Simulation summary

Compound & Symmetry & Case & Method & Result & measured \\
\hline
ScInSe3 & Cmc21 & - & r²SCAN+rVV10 & formation energy -1.30 eV per atom & - \\
potassium tetracyanoplatinate(II) (K$_{2}$Pt(CN)$_{4}$) & Pccn, no. 56 & - & DD-r²SCANH with spin-orbit coupling & smallest vertical gap relative to the band gap E$_{g}$, both from DD-r2SCANH 0.03 eV & - \\
Hf$_{2}$O$_{6}$W & C2/m, no. 12 & - & r²SCAN+U+rVV10 & maximum local magnetic moment 0.98 Bohr magnetons; magnetization 0.00 T; energy by which FM order is favored over the best competing order -3 meV per magnetic atom & - \\
BaCsSe$_{4}$V & P2$_{1}$/m, no. 11 & - & r²SCAN+rVV10 & formation energy -1.50 eV per atom & - \\
InS$_{4}$Sc$_{2}$ & Fd$\bar{3}$m, no. 227 & - & DFT-r2SCAN & rigidity modulus 21 GPa; E-modulus 57 GPa & - \\
GeO$_{5}$Pb$_{3}$ & P2$_{1}$, no. 4 & - & DFT-HSE06 & computed band gap 3.31 eV & - \\
In$_{7}$LiSe$_{16}$Te$_{4}$ & I$\bar{4}$, no. 82 & - & r²SCAN+rVV10 & average volume per atom 27.9 Å3/atom & - \\
InN$_{4}$Zr$_{6}$ & Cmcm, no. 63 & - & DFT (LDA) & calculated density 7.61 g cm⁻³; formation energy with respect to competing phases 75 meV atom⁻¹; N(E$_{F}$) 0.41 per eV per atom & - \\
Zn2SnSiAs4 & I-4 & - & r²SCAN+rVV10 & formation energy -0.25 eV per atom & - \\
Cr3B4 & Immm & - & DFT-PBEsol & bulk modulus B$_{0}$ 319 GPa & - \\
MgPd6Al8 & R-3 & (12-32) surface & DFT-r2SCAN & specific surface energy 1.48 J m⁻² & - \\
CoMnNiSn & P4/nmm, no. 129 & - & DFT-r2SCAN & bulk modulus B$_{0}$ 157 GPa & - \\
NPtScTi$_{2}$ & Cmcm, no. 63 & - & DFT-r2SCAN & area-averaged γ of the equilibrium crystal shape (ECS) 1.86 J m⁻²; relative area of the most exposed facet family in the Wulff construction 36 %; Wulff shape flatness 1.084; crystal elongation from the Wulff construction 1.01; degree of sphericity of the equilibrium crystal habit 0.94; E$_{form}$ (5 nm NP) -1.076 eV per atom & - \\
Ti7Ta8CoC16 & P-1 & - & DFT-r2SCAN & bulk modulus B$_{0}$ 293 GPa & - \\
AlN$_{12}$Ta$_{11}$ & R32, no. 155 & - & DFT (LDA) & computed band gap 0.00 eV & - \\
perovskite O$_{3}$VY & Pnma, no. 62 & - & r²SCAN+U+rVV10 & maximum local magnetic moment 1.52 Bohr magnetons & ordered moment = 1.6 μB (distorted perovskite, below 71 K, for V, neutron scattering) \\